Computed values

According to PBEsol, AgCu4NiSn2 (space group Pmm2) has a ΔEf of -0.02 eV/atom.
At the HSE06 level, La2 Mg1 (space group I4/mmm, tetragonal) shows an electronic density of states near the Fermi level (within about 0.2 eV) of 0.885 states/eV per atom and a mean magnitude of the group velocity on the Fermi surface of 4.547 10⁵ m/s.
According to GW (G0W0@HSE06), N (nitrogen) (space group P63/mmc, hexagonal) has a theoretical bandgap energy of 14.02 eV. Measurements on N2 (Pa-3) find an optical gap of 8.5 eV (film, 6 K, VUV absorption).
According to r2SCAN-L, Hf2ZrN2 (space group R3m) (at 10 GPa) has a reflectivity at 589 nm of 51.03 %, a refractive index n (λ = 589 nm) of 2.821, an extinction coefficient κ (λ = 589 nm) of 2.906, a refractive index n (λ = 193 nm) of 2.386 and an extinction coefficient κ (λ = 193 nm) of 1.858.
At the r2SCAN level, Cu1 Pd2 Sn1 (space group Pmma, orthorhombic) shows a lattice parameter a of 7.890 Å, a cell parameter along the b axis of 3.939 Å, a c of 7.953 Å, a theoretical density of 10.62 g cm⁻³, a ⟨dNN⟩ of 2.726 Å and a closest interatomic contact involving palladium of 2.687 Å. When Cu1 Pd2 Sn1 (cabriite, Pmmm) is measured, the density is 10.73 g/cm³ (X-ray density).
According to RPA@r2SCAN, Al2 W1 (space group P6422, hexagonal) has a ΔEf of -0.03 eV/atom.
According to r2SCAN, Na2 S1 Se1 (space group P63mc, hexagonal) (under biaxial strain of +1.6% in the (10-10) plane) has a volume per atom of 23.9 A^3/atom.
According to SCAN, pyrochlore Ca2Ru2O7 (remark: doubtful: it includes the strain energy of another functional's geometry) has a ΔEf of -1.96 eV/atom.